DFT results

## tetragonal InGa₂AlP₄ in P-42m
GFN1-xTB (tight binding) results
volume: 23 Å³ per atom

## Fe4CoBi4 in I4/m
GGA-PBEsol results
volume: 19 Å³ per atom

## orthorhombic In₄AlAs₃Sb₂ in Imm2
MACE-MPA-0 (machine-learned potential) results
volume: 31 Å³ per atom

## orthorhombic BaPdPt₂O₆ in Cmmm
SCAN+rVV10 results
volume: 13 Å³ per atom

## trigonal Pb₂CdCl₆ in P-31m
LDA results
volume: 26 Å³ per atom

## Mo7Pt in P4/mmm
GGA-PBEsol results
volume: 15 Å³ per atom

## trigonal ZnAs₂ (zinc diarsenide) in P-3m1
GGA-PBEsol results
volume: 18 Å³ per atom
measured: ZnAs2 (P21/c): volume 23.29 Å³/atom (diffraction)

## trigonal Pb₄Sn₂STe₅ in P3m1
TPSSh results
volume: 32 Å³ per atom

## rutile copper difluoride in P4₂/mnm
MACE-MPA-0 (machine-learned potential) results
volume: 12 Å³ per atom
measured: CuF2 (P21/c): volume 11.57 Å³/atom (diffraction)

## hexagonal LaZnGa in P6₃mc
GGA-PBEsol results
volume: 22 Å³ per atom

## LaInCaTe3 in Cmcm
HSE results
volume: 40 Å³ per atom

## monoclinic CaPb₃Ge₂O₈ in C2, -0.5% uniaxial strain along [010]
PET-OMat-S (machine-learned potential) results
volume: 16 Å³ per atom

## trigonal Ta₃Zr₂CN₄ in P3m1
GGA-PBEsol results
volume: 11 Å³ per atom

## rhombohedral Al₇P₂As₃Bi₂ in R3m, -0.8% biaxial strain in the (0001) plane
r²SCAN results
volume: 24 Å³ per atom

## cubic Ba₂UMnS₆ in Fm-3m
SevenNet-0 (machine-learned potential) results
volume: 25 Å³ per atom

## rhombohedral Au₄B in R-3m, -0.8% biaxial strain in the (0001) plane
PET-OMat-S (machine-learned potential) results
volume: 17 Å³ per atom

## orthorhombic MnFe₃ in Pmma, +3% uniaxial strain along [100]
MEAM (force field) results
volume: 12 Å³ per atom

## Ag2InSbSe4 in Fmmm
SevenNet-0 (machine-learned potential) results
volume: 24 Å³ per atom

## tetragonal HfMn₂Cu in P4/mmm
GGA-PBEsol results
volume: 14 Å³ per atom

## cubic CuBC₄N₄ (copper(I) tetracyanoborate) in P-43m, +1% biaxial strain in the (110) plane
PET-OMat-S (machine-learned potential) results
volume: 16 Å³ per atom

## tetragonal Ti₂Co in I4/mmm
HSE03 results
volume: 15 Å³ per atom
measured: Ti2Co (Fd-3m): volume 12.70 Å³/atom (diffraction)

## monoclinic Y₅ScNi₂Zn₄ in C2/m
PET-OMAD-S (machine-learned potential) results
volume: 20 Å³ per atom

## tetragonal Ta₂Cu₃ in I4/mmm
MACE-MPA-0 (machine-learned potential) results
volume: 14 Å³ per atom

## TaPd3 in Pmmn
HISS results
volume: 15 Å³ per atom
measured: TaPd3 (I4/mmm): volume 15.01 Å³/atom (diffraction)

## monoclinic La₃Al₁₅Zr₅O₃₇ in Cc
MACE-MPA-0 (machine-learned potential) results
volume: 12 Å³ per atom

## orthorhombic ScHfNO₂ in I2₁2₁2₁
GGA-PBEsol results
volume: 12 Å³ per atom

## monoclinic C₄H₁₂Cl₂PtS₂ in P2₁/c, at 1 GPa
PET-MAD-S 1.6+D3(BJ) (machine-learned potential) results
volume: 10 Å³ per atom

## rhombohedral MgCd₄S₃Se₂ in R3m
PET-OMAD-S (machine-learned potential) results
volume: 26 Å³ per atom

## orthorhombic Cd₂Hg₂S₂SeTe in Amm2
GGA-PBEsol results
volume: 28 Å³ per atom

## orthorhombic MgZnGa₂Al₂O₈ in Imm2
r2SCAN+D4 results
volume: 10 Å³ per atom

## SrMg6Zn4 in P-6m2
HSE results
volume: 22 Å³ per atom

## LaAu5 in F-43m
vdW-DF-cx results
volume: 20 Å³ per atom